First-principles data

HgAlSCl (space group P3m1) by PBEsol (remark: doubtful: it relaxed to a cell whose proportions differ from the given one's by over 8%; without LO-TO splitting) -> maximum zone-center phonon frequency (no LO-TO splitting) 590 cm^-1
FeF3 (ferric fluoride) (space group I41/amd) by PBEsol -> largest local magnetic moment (spin contribution) 3.955 μ_B [experiment: FeF3 (pyrochlore, Fd-3m): ordered moment = 3.32 μB (for Fe, neutron diffraction)]
chalcopyrite CuBSe2 (space group I-42d), (110) surface, 7.4 Å film by r2SCAN+D3(BJ)-ATM -> calculated energy gap 1.3 eV
delafossite copper indium oxide, Hf substituting for In, sublattice concentration 1/7 by r2SCAN -> cell length a 3.325 Å, unit-cell edge length c 17.43 Å, average bond length at the dopant site (6 nearest neighbors) 2.099 Å, atomic volume change ΔΩ/Ω_0 1.095 %
Mn-Fe-Co compound MnFe4Co (space group P3m1) by HSE06 -> mean density of states in a window of roughly ±0.2 eV centred on E_F 0.687 states/eV per atom
Ir-Rh compound IrRh2 (space group I41/amd), (001) face, 11.4 Å thick by HSE06 -> workfunction 5.5 eV
PtAg15 (space group P-6m2), neutral C interstitial, 32-atom cell, Pt-rich by HSE06 (remark: doubtful: it includes the strain energy of another functional's geometry) -> ΔE_f 3.8 eV
HfZrIr6Ge8 (space group Cm) by PET-OMat-S (machine-learned potential) -> isotropic shear modulus μ (Hill approximation) 47.66 GPa, isotropic Young's modulus in the Voigt–Reuss–Hill (VRH) scheme 128.5 GPa, maximum zone-centre vibrational frequency of the computational cell 277.7 cm^-1, excess enthalpy over a mechanical mixture of Pm ZrIr3Ge4 and Pm HfIr3Ge4 -0.049 meV/atom, Poisson's ratio (Hill) 0.348, polycrystalline P-wave velocity 4.095 km/s
Y4Ni6TlInGe8 (space group I-42m) by LDA (remark: doubtful: it includes the strain energy of another functional's geometry) -> heat of formation -0.5 eV per atom
FeCoPtNi (space group I-4m2), (100) surface, 5.5 Å film by PBEsol -> surface formation energy 2.7 J/m2
ZnPS3 (space group R-3), isolated sheet, thickness of 4 layers by HSE06+D3 -> calculated energy gap 3.3 eV [experiment: bulk ZnPS3 (C2/m): band gap = 3.3 eV (optical absorption)]
Ba-Mg-Ag-In compound BaMgAg2In (space group I-4m2), (100) face, 9.0 Å thick by PBEsol -> mean density of states in a window of roughly ±0.2 eV centred on E_F 0.525 states/eV per atom